{"compound": "Co₃Ag₂Cu₂", "space_group": "I4mm, No. 107", "system": "(100) face, t_film = 5.3 Å", "method": "r2SCAN", "density of states within about 0.2 eV of the Fermi level [states/eV per atom]": 0.582, "spin polarisation near the Fermi level [%]": -52.62, "largest spin moment on one atom [μB]": 2.037}
{"compound": "chalcopyrite AIS", "space_group": "I4̄2d, No. 122", "system": "Ti replacing Ag, on 1 of 8 sublattice sites", "method": "HSE06", "remark": "doubtful: it includes the strain energy of another functional's geometry", "substitution energy [eV]": -0.52}
{"compound": "Sc₂HfCu", "system": "(110)-cut slab, ca. 9 Å thick, in the ordered crystal's own setting", "method": "HSE06", "calculated band gap [eV]": 0.00}
{"compound": "Pb₃SSe₂", "space_group": "P3̄m1, No. 164", "method": "MACE-MPA-0 (machine-learned potential)", "energy of formation [eV/atom]": -0.56}
{"compound": "VNi2Ge", "space_group": "P21/m", "method": "PBEsol", "volume [Å³/atom]": 11.9}
{"compound": "Zr2TaGe6", "space_group": "C222", "system": "(001) surface, 20.8 Å film", "method": "r2SCAN", "calculated band gap [eV]": 0.00}
{"compound": "wurtzite gallium(III) arsenide", "method": "r2SCAN", "shear modulus (Hill average) [GPa]": 46.88, "Young's modulus (Hill average) [GPa]": 115.5, "elastic constant C11 [GPa]": 139.0, "elastic constant C12 [GPa]": 44.91, "elastic constant C13 [GPa]": 27.83, "elastic constant C33 [GPa]": 167.2, "experimental value": "GaAs (F-43m): shear modulus 47 GPa (polycrystal, 298 K), Young's modulus 118 GPa"}
{"compound": "ZnSc2Ni", "space_group": "P4/mmm", "method": "PBEsol", "volume [Å³/atom]": 16.6}
{"compound": "1T-silicon ditelluride", "method": "r2SCAN+D3(BJ)-ATM", "remark": "doubtful", "density of states within about 0.4 eV of the Fermi level [states/eV per atom]": 0.347}
{"compound": "InGa4PAs4", "space_group": "Imm2", "method": "PBEsol+D3(BJ)", "calculated smallest direct gap [eV]": 0.440}
{"compound": "magnesium silicide", "space_group": "P4/nmm, No. 129", "system": "(100) face, t_film = 8.3 Å", "method": "BLYP", "work function [eV]": 2.93}
{"compound": "Cu₆BiO₈", "space_group": "Fm3̄m, No. 225", "system": "neutral C interstitial defect, supercell size: 30 atoms, reference: pure elements", "method": "r2SCAN-L", "remark": "doubtful: it includes the strain energy of another functional's geometry", "defect formation energy [eV]": 1.22}
{"compound": "Cu₂InBSe₄", "space_group": "I4̄, No. 82", "system": "Br replacing Se, on 1 of 20 sublattice sites", "method": "LDA", "remark": "doubtful", "net spin moment of the cell [μB]": 0.368, "largest spin moment on one atom [μB]": 0.075}
{"compound": "γ-tellurium dioxide", "method": "HSE06", "volume [Å³/atom]": 16.4, "experimental value": "volume 15.23 Å³/atom (diffraction)"}
{"compound": "BaMg₂Ag₄", "space_group": "I4/mmm, No. 139", "method": "r2SCAN+D3(BJ)", "density of states within about 0.4 eV of the Fermi level [states/eV per atom]": 0.357}
{"compound": "Sc₂Ag₂Al", "space_group": "Cmmm, No. 65", "system": "(110) face, t_film = 8.4 Å", "method": "PBEsol", "surface energy [J/m2]": 1.61}
{"compound": "MgGaAlO₄", "space_group": "Imma, No. 74", "method": "PBEsol", "density [g/cm³]": 4.396, "mean distance to the nearest neighbour [Å]": 1.941, "lattice constant a [Å]": 5.780, "lattice constant b [Å]": 5.858, "lattice constant c [Å]": 8.256, "mean distance from Mg to its 4 nearest neighbours [Å]": 1.961}
{"compound": "RbAg₃Se₂", "space_group": "P3̄m1, No. 164", "method": "HSE06", "calculated widest gap near the Fermi level [eV]": 2.538, "calculated gap between filled and empty levels [eV]": 2.538}
{"compound": "InCoF₆", "space_group": "R3̄, No. 148", "system": "Zn replacing In, on 1 of 4 sublattice sites", "method": "r2SCAN+rVV10", "net spin moment of the cell [μB]": 17, "largest spin moment on one atom [μB]": 3.312}
{"compound": "LaPt₄Ga₆", "space_group": "P6̄m2, No. 187", "system": "Cu replacing Pt (8-fold site), on 1 of 12 sublattice sites", "method": "MACE-MPA-0 (machine-learned potential)", "substitution energy [eV]": 1.34}
{"compound": "Hf3TiZr8N4", "space_group": "C2/m", "method": "PBEsol", "density of states within about 0.4 eV of the Fermi level [states/eV per atom]": 0.622, "energy of mixing from HfZr2N and TiZr2N in the Immm structure [meV/atom]": 7.517}
{"compound": "Ta₄Rh₅In", "space_group": "P4/mmm, No. 123", "system": "(110) face, t_film = 8.1 Å", "method": "TM", "work function [eV]": 4.53}
{"compound": "K₂Al₂O₃F₂", "space_group": "C2/m, No. 12", "system": "S replacing O (4-fold site), on 1 of 12 sublattice sites", "method": "MACE-MPA-0+D3(BJ) (machine-learned potential)", "substitution energy [eV]": 3.22}
{"compound": "TiNbRu₆", "space_group": "P4/mmm, No. 123", "method": "rev-vdW-DF2", "density of states within about 0.4 eV of the Fermi level [states/eV per atom]": 1.174}